B$_2$CsNa$_4$O$_6$Rb (Pmm2) by PBE → electron effective mass 0.44 m_0
TiZr, (100) film, about 8 Å thick ({11-20} on the underlying hexagonal axes) by PBEsol → electron work function 3.24 eV
CuI$_6$Ni$_2$ (C2/m), free-standing 2D crystal, 2L by PBE+D3(BJ) (remark: not the ground state) → magnetization M 0.39 μB/atom
rock-salt lead monoselenide(110) surface (Fm-3m), 13.2-Å-thick slab by RPBE → EA 3.51 eV [experiment: PbSe (Fm-3m): electron affinity = 4.2 eV]
SnPtSSe3, sheet by r2SCAN → a 3.729 Å, b-axis lattice constant 6.437 Å, mean nearest-neighbour (NN) spacing 2.499 Å, out-of-plane distance between the outermost atoms 3.051 Å, average nearest-neighbor distance around Pt (CN = 6) 2.490 Å, average nearest-neighbor distance around Sn (CN = 6) 2.671 Å
SSeW, free-standing 2D crystal by PW91 (remark: doubtful) → EA 4.26 eV
Mg2CdZn3S6 (P3m1), Li substituting for Mg (site 2 of 2), 1 in 6 by PBE+D3 → calculated max. energy gap near E$_F$ 2.219 eV, calculated E$_{LUMO}$ − E$_{HOMO}$ 0.000 eV
AgBr$_4$Ga (C2/m) by PBE+D3(BJ) → a 12.54 Å, b-axis lattice constant 3.818 Å, unit-cell edge length c 6.926 Å, density 5.133 g/cm³, mean nearest-neighbour (NN) spacing 2.590 Å, β angle of the conventional unit cell 104.0 deg
monoclinic hafnium(IV) oxide(001) surface, 7.9-Å-thick slab by PBE → surface formation energy 1.27 J m-2
Al$_2$BiO$_6$Sc (P4$_2$/mcm) by PBEsol → density 6.668 g/cm³, mean nearest-neighbour (NN) spacing 1.963 Å, a 5.213 Å, unit-cell edge length c 7.401 Å, average nearest-neighbor distance around Sc (CN = 12) 2.594 Å
S$_5$Se$_3$W$_4$ (P3m1), neutral V$_\text{Se}$ center (site 3 of 3), 36-atom simulation cell, with respect to the elemental phases by optB88-vdW (remark: doubtful: it includes the strain energy of another functional's geometry) → ΔE$_f$ 2.18 eV
Al2CTe (R3m), neutral H interstitial, 64-atom cell, from the pure elements by PBEsol → ΔE$_f$ -0.26 eV
FeBiI (Pmn21), (100) surface, 3.7 Å film by PBE → electron work function 4.20 eV
beta-manganese(II) pyrovanadate(110) surface, 15.3-Å-thick slab by PBE → largest local spin magnetic moment μ$_{spin}$ 3.893 μ_B
zirconium titanate (Pc) by PBE → volume 11.2 Å3/atom
CMoNTa (P3m1), W$_\text{Ta}$ center (next to 6 C), 1 out of 8 by r2SCAN → density of states N(E) averaged over approximately E$_F$ ± 0.4 eV 0.310 states/eV per atom
galaxite (manganese(II) aluminate), neutral V$_\text{Al}$ center, periodic cell with 28 atoms by HSE06 (remark: doubtful) → M$_{tot}$ per cell 0.000 μ_B, largest local spin magnetic moment μ$_{spin}$ 4.183 μ_B
LaIn2N3 (P-3m1), neutral N interstitial, 24-atom cell by PBEsol (remark: doubtful: the moment doesn't fit the electron count, so bands are partly filled on this k-mesh) → M$_{tot}$ per cell 0.875 μ_B, largest local spin magnetic moment μ$_{spin}$ 0.125 μ_B
boron nitride (P-6m2), free-standing 2D crystal, 3L by LDA → E$_{vac}$ − E$_{VBM}$ 6.04 eV
Br$_5$Cl$_3$Ta$_2$ (Cm), neutral V$_\text{Br}$ center (site 2 of 3), 30-atom simulation cell, with respect to the elemental phases by MACE-MPA-0+D3(BJ) (machine-learned potential) → ΔE$_f$ 2.44 eV
ditantalum pentoxide(010) surface (Pmmn), 19.7-Å-thick slab by PBE → calculated smallest direct gap 1.957 eV [experiment: bulk Ta2O5 (Amm2): band gap = 4.0 eV (powder, diffuse reflectance)]
HfTiSSe3 (P3m1), neutral S vacancy, 24-atom cell by PBE+D3(BJ) → density of states N(E) averaged over approximately E$_F$ ± 0.4 eV 0.409 states/eV per atom
AlIn3P2As2 (P1) by RPBE → hole effective mass (harmonic mean over directions) 0.165 m_0
HgTe$_2$Zn (P-4m2) by r2SCAN → bulk elastic modulus 45 GPa
WIrO4 (Cmmm), (100) surface, 9.9 Å film by PET-MAD-S 1.6 (machine-learned potential) → surface formation energy 2.13 J m-2
AsGaInN(11-20) surface (R3m), 5.7-Å-thick slab by r2SCAN → E$_{vac}$ − E$_{VBM}$ 5.18 eV
GeNi$_2$Si(100) surface (Pmn2$_1$), 8.5-Å-thick slab by PBE → electron work function 4.67 eV
As$_2$CuY(100) surface (P4/nmm), 5.8-Å-thick slab by PET-OMat-S (machine-learned potential) → surface formation energy 1.11 J m-2
O$_4$SiSn (P-42$_1$m), Ti$_\text{Sn}$ center, 1 out of 4 by PBE (remark: doubtful: it includes the strain energy of another functional's geometry) → substitution energy E$_{sub}$ -4.18 eV
GeSi$_2$Sn (P-4m2), +2% biaxial strain in the (001) plane by r2SCAN → calculated max. energy gap near E$_F$ 0.259 eV, calculated E$_{LUMO}$ − E$_{HOMO}$ 0.259 eV
W2MoSi6 (C2/m), (100) surface, 15.7 Å film by PBE → electron work function 4.48 eV
Al$_4$CuPt (I422) by PBEsol → a 6.097 Å, unit-cell edge length c 4.946 Å, density 6.621 g/cm³, mean nearest-neighbour (NN) spacing 2.566 Å, shortest interatomic distance 2.473 Å